Calculated properties

At the DFT (PBEsol) level, Rb2NaInF6 (I4/m) shows a minimum optical phonon frequency ω_min at the Γ point (imaginary modes negative) of 17.71 cm⁻¹.
At the DFT (r2SCAN) level, FrOsF6 (R-3m) (+2% biaxial strain in the (10-10) plane) (remark: without LO-TO splitting) shows a top zone-centre optical mode of 674 cm⁻¹.
According to DFT (LDA), B2PN (R3m) has a minimum optical phonon frequency ω_min at the Γ point (imaginary modes negative) of 294.4 cm⁻¹.
At the hybrid DFT (HSE06) level, LiO (P4_2/mnm) (-3% biaxial strain in the (001) plane, other dimensions held) shows a calculated energy band gap of 5.6 eV. Experiment gives unstrained LiO (P63/mmc) an optical gap of 3.0 eV (powder, 295 K, UV/Vis diffuse reflectance).